Computed values

Hf4CN2 (Cmme), -1.6% biaxial strain in the (001) plane
functional: PBEsol
lattice constant a: 6.287 Å
lattice constant b: 8.948 Å
lattice constant c: 6.472 Å
density: 13.76 g/cm³
mean distance to the nearest neighbour: 2.198 Å
shortest distance from C to its first shell of neighbours: 2.237 Å

LaPb₂NbO₆ (Amm2)
functional: PBE
lattice constant a: 8.045 Å
lattice constant b: 6.575 Å
lattice constant c: 7.062 Å
density: 6.599 g/cm³
mean distance to the nearest neighbour: 2.086 Å
shortest distance from O to its first shell of neighbours: 1.824 Å

Ca₃NCl₃ (Pm3̄m), at 2 GPa
functional: PBEsol
lattice constant a: 5.262 Å
density: 2.741 g/cm³
mean distance to the nearest neighbour: 2.631 Å
shortest distance from Ca to its first shell of neighbours: 2.631 Å
longest distance from Ca to its first shell of neighbours: 2.631 Å
change in volume: -3.285 %

PtCuAl (I4mm), at 6 GPa
functional: PBEsol
lattice constant a: 3.054 Å
lattice constant c: 8.361 Å
density: 12.16 g/cm³
mean distance to the nearest neighbour: 2.532 Å
shortest distance from Pt to its first shell of neighbours: 2.559 Å
longest distance from Pt to its first shell of neighbours: 3.054 Å

Nb₅C₂N₃ (R3̄m), at 2 GPa
functional: PBEsol
lattice constant a: 3.106 Å
lattice constant c: 38.29 Å
density: 8.261 g/cm³
mean distance to the nearest neighbour: 2.184 Å
shortest distance from C to its first shell of neighbours: 2.168 Å
longest distance from C to its first shell of neighbours: 2.171 Å

RuRhAl₂ (P4/mmm), at 12 GPa
functional: PBEsol
lattice constant a: 2.922 Å
lattice constant c: 5.856 Å
density: 8.566 g/cm³
mean distance to the nearest neighbour: 2.524 Å

In₄AlGaSe₆, two-dimensional crystal
functional: PBEsol
lattice constant a: 3.895 Å
lattice constant b: 20.30 Å
mean distance to the nearest neighbour: 2.533 Å
height between the outermost atoms: 5.382 Å

sodium lanthanum titanate (NaLaTi₂O₆) (P4/mmm), +2.4% uniaxial strain along [010]
functional: PBEsol
lattice constant a: 3.894 Å
lattice constant c: 7.747 Å
density: 5.002 g/cm³
mean distance to the nearest neighbour: 2.052 Å
shortest distance from La to its first shell of neighbours: 2.620 Å
longest distance from La to its first shell of neighbours: 2.793 Å

SnSi2O6 (C222)
functional: LDA
lattice constant a: 5.155 Å
lattice constant b: 9.431 Å
lattice constant c: 5.818 Å
density: 3.181 g/cm³
mean distance to the nearest neighbour: 1.635 Å
shortest distance from O to its first shell of neighbours: 1.597 Å

cubic cesium lead bromide
functional: PBE
lattice constant a: 6.010 Å
density: 4.436 g/cm³
mean distance to the nearest neighbour: 3.254 Å
shortest distance from Pb to its first shell of neighbours: 3.005 Å
longest distance from Pb to its first shell of neighbours: 3.005 Å
lab value: a = 5.874 Å (cubic perovskite); CsPbBr3 (orthorhombic, Pnma): density 4.86 g/cm³

Li3AgF4 (R-3m)
functional: PBEsol
lattice constant a: 2.883 Å
lattice constant c: 31.30 Å
density: 4.527 g/cm³
mean distance to the nearest neighbour: 2.064 Å

Pt₆GeSi₂ (P6̄)
functional: r²SCAN
lattice constant a: 6.535 Å
lattice constant c: 3.617 Å
density: 16.13 g/cm³
mean distance to the nearest neighbour: 2.457 Å
shortest distance from Ge to its first shell of neighbours: 2.417 Å
longest distance from Ge to its first shell of neighbours: 2.417 Å

KAgBr₂ (P3̄m1)
functional: r²SCAN
lattice constant a: 4.292 Å
lattice constant c: 7.355 Å
density: 4.342 g/cm³
mean distance to the nearest neighbour: 3.013 Å

copper silver selenide (AgCuSe) (P4/nmm), +0.5% uniaxial strain along [110]
functional: PBEsol
lattice constant a: 4.071 Å
lattice constant c: 6.107 Å
density: 8.218 g/cm³
mean distance to the nearest neighbour: 2.610 Å
shortest distance from Ag to its first shell of neighbours: 2.692 Å
longest distance from Ag to its first shell of neighbours: 2.904 Å
lab value: unstrained AgCuSe (Cu2Sb type, P4/nmm): a = 4.08, c = 6.29 Å; unstrained AgCuSe (tetragonal, P4/nmm): density 7.91 g/cm³

Li₂PbGeS₄ (I4̄2m)
functional: r²SCAN
lattice constant a: 6.518 Å
lattice constant c: 7.867 Å
density: 4.193 g/cm³
mean distance to the nearest neighbour: 2.382 Å
lab value: a = 6.522, c = 7.76 Å, density 4.244 g/cm³ (tetragonal, 173 K, calculated from X-ray cell)

CdZnTe₂ (P3m1)
functional: PBEsol
lattice constant a: 4.422 Å
lattice constant c: 7.324 Å
density: 5.797 g/cm³
mean distance to the nearest neighbour: 2.679 Å
shortest distance from Cd to its first shell of neighbours: 2.774 Å
longest distance from Cd to its first shell of neighbours: 2.800 Å

Zn2ZrTiO6 (C2/m)
functional: PBE
lattice constant a: 12.70 Å
lattice constant b: 3.169 Å
lattice constant c: 6.721 Å
density: 4.734 g/cm³
mean distance to the nearest neighbour: 1.960 Å
β of the conventional cell: 108.4 °

Hf₂WVO₈ (C2/m)
functional: PBE
lattice constant a: 9.606 Å
lattice constant b: 6.269 Å
lattice constant c: 4.802 Å
density: 8.267 g/cm³
mean distance to the nearest neighbour: 2.002 Å
β of the conventional cell: 90.65 °

GeSi5C6 (P31m)
functional: PBE
lattice constant a: 5.408 Å
lattice constant c: 5.129 Å
density: 3.645 g/cm³
mean distance to the nearest neighbour: 1.904 Å
shortest distance from Si to its first shell of neighbours: 1.885 Å
longest distance from Si to its first shell of neighbours: 1.916 Å

Rb2Mg2SbBi (P4mm), -1% uniaxial strain along [001]
functional: PBE
lattice constant a: 4.974 Å
lattice constant c: 8.649 Å
density: 4.269 g/cm³
mean distance to the nearest neighbour: 3.244 Å
shortest distance from Sb to its first shell of neighbours: 2.971 Å
longest distance from Sb to its first shell of neighbours: 2.971 Å

ScGe₂SbTe₅ (P3m1), +2% biaxial strain in the (0001) plane
functional: rev-vdW-DF2
lattice constant a: 4.299 Å
lattice constant c: 16.77 Å
density: 5.876 g/cm³
mean distance to the nearest neighbour: 2.950 Å
shortest distance from Sb to its first shell of neighbours: 2.992 Å
longest distance from Sb to its first shell of neighbours: 3.279 Å

La₃Ni₂Ga₂ (Pbcm)
functional: PBE
lattice constant a: 5.755 Å
lattice constant b: 8.325 Å
lattice constant c: 13.19 Å

AuAg₄In₃ (P6̄m2)
functional: PBEsol
lattice constant a: 3.044 Å
lattice constant c: 19.54 Å
density: 10.30 g/cm³
mean distance to the nearest neighbour: 2.893 Å

hexagonal gallium phosphide, -1.5% biaxial strain in the (0001) plane
functional: r²SCAN
lattice constant a: 3.784 Å
lattice constant c: 6.371 Å
density: 4.232 g/cm³
mean distance to the nearest neighbour: 2.335 Å
shortest distance from Ga to its first shell of neighbours: 2.335 Å
longest distance from Ga to its first shell of neighbours: 2.363 Å
lab value: GaP (P63mc): a = 3.839, c = 6.34 Å (nanostructure, powder X-ray diffraction); unstrained GaP (cubic -43m, F-43m): density 4130 kg/m³